DFT results

Task: estimate the HSE12 result for Cu3Au-type Ni₃Sn (under biaxial strain of -1.5% in the (001) plane).
Answer: calculated band gap 0.00 eV
Experimentally, unstrained Ni3Sn (P63/mmc) has a band gap of 0 eV (a metal, no gap).

Task: estimate the DFT-PBEsol result for Au₅V (space group #10) (under biaxial strain of +1.5% in the (001) plane).
Answer: calculated band gap 0.00 eV

Task: estimate the DFT-HSE06 result for Sn3C3Si2 (space group P3m1).
Answer: calculated band gap 0.00 eV

Task: estimate the DD-RSH-CAM result for CaMgSe2 (space group R3m).
Answer: calculated band gap 3.42 eV

Task: estimate the DFT-PBEsol result for spinel GeMg₂O₄ (under biaxial strain of +1% in the (001) plane).
Answer: calculated band gap 3.13 eV
When GeMg2O4 (spinel, Fd-3m) is measured, the optical gap is 5.1 eV (film, spectroscopic ellipsometry).

Q: What does DFT-r2SCAN give for InN₄ScY₂ (space group #99) ((001) in-plane biaxial strain of +2%, no out-of-plane cell relaxation)?
A: The calculated band gap is 0.91 eV.

Q: What does DFT-HSE06 give for PbBr3 (space group C2/m)?
A: The calculated band gap is 2.83 eV.

Q: What does WC give for Li7TaO6 (space group R3) (-2.4% uniaxial strain along [0001])?
A: The calculated band gap is 4.36 eV.

Task: estimate the DFT-r2SCAN result for Ag₂GeS₂Se₂Zn (space group #42).
Answer: calculated band gap 0.44 eV

Task: estimate the r2SCAN+D3(BJ)-ATM result for Al4CO4 (space group Cmc21) (-1% uniaxial strain along [010]).
Answer: calculated band gap 4.34 eV

Q: What does r2SCAN+SOC give for Ca3Zn (space group Pm-3m) (on the lattice of Ca3Mg)?
A: The calculated band gap is 0.00 eV.

Q: What does DFT-HSE06 give for TiTa (space group P4/mmm)?
A: The calculated band gap is 0.00 eV.

Task: estimate the DFT-HSE06 result for Mg₂Pb₄S₅Se (space group #25).
Answer: calculated band gap 1.08 eV

Q: What does TM give for TiRu2RhAl2 (space group Cmmm) (+1.2% uniaxial strain along [010])?
A: The calculated band gap is 0.00 eV.

Q: What does DFT-HSE06 give for YNbSe4 (space group I41/a)?
A: The calculated band gap is 1.14 eV.

Task: estimate the DD-RSH-CAM result for Br₂Sr₂Te (space group #166).
Answer: calculated band gap 4.81 eV